Calculated properties

Task: estimate the HSE06 result for HfSnO₄ in No. 65.
Answer: calculated band-gap energy 4.29 eV

Q: What does PBEsol+D3 give for GeSn₃O₄ in No. 25 (at 4.5 gigapascals)?
A: The calculated band-gap energy is 0.00 eV.

Task: estimate the LDA result for monoclinic hafnium(IV) oxide in No. 14 (+0.5% isotropic strain within the (010) plane).
Answer: calculated band-gap energy 3.86 eV
In the lab, unstrained HfO2 (monoclinic, P21/c) shows a band gap of 5.7 eV.

Q: What does HSE06@PBE give for defect chalcopyrite zinc indium telluride?
A: The calculated band-gap energy is 1.58 eV.
Measurements on it find a band gap of 1.4 eV (indirect, photoconductivity).

Task: estimate the HSE06@PBE result for In₃Ga₂BN₆ in No. 156 (at 5 gigapascals).
Answer: calculated band-gap energy 1.25 eV

Task: estimate the PBE result for monoclinic ZrO2 in P21/c.
Answer: calculated band-gap energy 3.65 eV
Measurements on ZrO2 (P21/c) find a band gap of 5.5 eV.

Q: What does PBE give for Ba3Mg2ZnB3O9F3 in R3?
A: The calculated band-gap energy is 3.99 eV.

Q: What does WC give for Fe₅Pt₂Ni₃ in No. 123 (biaxially strained by +1% in the (001) plane, cell otherwise fixed)?
A: The calculated band-gap energy is 0.00 eV.

Q: What does HSE06@PBE give for alpha-quartz germanium(IV) oxide in No. 154 (-2% isotropic strain within the (10-10) plane)?
A: The calculated band-gap energy is 5.06 eV.
In the lab, unstrained GeO2 (hexagonal, quartz type, P3121) shows a band gap of 6.6 eV.

Task: estimate the mBJ result for Ge₅SnN₈ in No. 166.
Answer: calculated band-gap energy 2.49 eV

Q: What does PW91 give for WNiAl₃ in No. 107?
A: The calculated band-gap energy is 0.00 eV.

Q: What does PBE give for In3Au5O4 in C2/m (at 5 GPa)?
A: The calculated band-gap energy is 0.00 eV.

Task: estimate the LDA result for Tl2Ga2SeTe3 in Fmm2 (+0.75% uniaxial strain along [100]) (remark: doubtful: the gap is so narrow that the bands may be crossed or inverted).
Answer: calculated band-gap energy 0.11 eV

Task: estimate the r2SCAN result for RuNb₃O₈ in No. 71.
Answer: calculated band-gap energy 0.00 eV

Task: estimate the r2SCAN result for Ga₂AlPSb₂ in No. 156 (biaxially strained by +2.25% in the (0001) plane, cell otherwise fixed).
Answer: calculated band-gap energy 0.00 eV

Task: estimate the PBEsol result for Sr₂TiRuO₆ in No. 123 (biaxially strained by -2.25% in the (001) plane, cell otherwise fixed).
Answer: calculated band-gap energy 0.00 eV